Simulation summary

Formula; Space group; Case; Theory; Result; experimental value
GaCl3; -; sheet; HSE06; computed smallest direct gap 5.572 eV; -
trigonal CdMgS2; P3m1, No. 156; uniaxial strain ε = +4.5% along [11-20]; HSE06@PBE; computed smallest direct gap 2.711 eV; -
Sn3GeO4; Cm; -; rev-vdW-DF2; computed smallest direct gap 1.722 eV; -
BeZnO2; P3m1; -1% uniaxial strain along [1-100]; r²SCAN; computed smallest direct gap 2.647 eV; -
orthorhombic AlAsInP; Pmm2, No. 25; -; GW (G₀W₀@PBE); computed smallest direct gap 1.401 eV; -
orthorhombic GeS; Pnma; +3% biaxial strain in the (100) plane; SCAN; computed smallest direct gap 1.757 eV; unstrained GeS (Pnma): smallest direct gap = 1.6 eV (single crystal, room-temperature absorption)
wurtzite indium nitride; -; -; PBEsol0; computed smallest direct gap 0.973 eV; band gap = 0.7 eV (photoluminescence)
trigonal AlGaN2; P3m1, No. 156; -; PBE0@PBE; computed smallest direct gap 4.773 eV; -
GeSSe; -; atomically thin sheet, ε_biax = +0.8% in plane; HSE06; computed smallest direct gap 1.494 eV; -
Ga2SSe; -; atomically thin sheet; HSE06@PBE; computed smallest direct gap 3.358 eV; -
orthorhombic zinc indate; Pnma, No. 62; under an applied pressure of 3 GPa; HSE06@PBE; computed smallest direct gap 2.189 eV; -
vacancy-ordered double perovskite cesium hexachloroplumbate(IV); Fm-3m, No. 225; under an applied pressure of 3 GPa; HSE06; computed smallest direct gap 2.120 eV; -
Mg3ZnS4; P4/mmm; at 6 GPa; HSE06; computed smallest direct gap 2.918 eV; -
ClITl2; -; atomically thin sheet, ε_biax = +6% in plane; HSE06@PBE; computed smallest direct gap 3.329 eV; -
CaCrF4; I4/mcm; spins alternating (101) planes; HSE06; "computed smallest direct gap 4.818 eV; maximum local spin moment 3.716 μB"; -
trigonal InN6Sc2Y3; P3m1, No. 156; +1% (0001) biaxial strain; RPBE; computed smallest direct gap 1.178 eV; -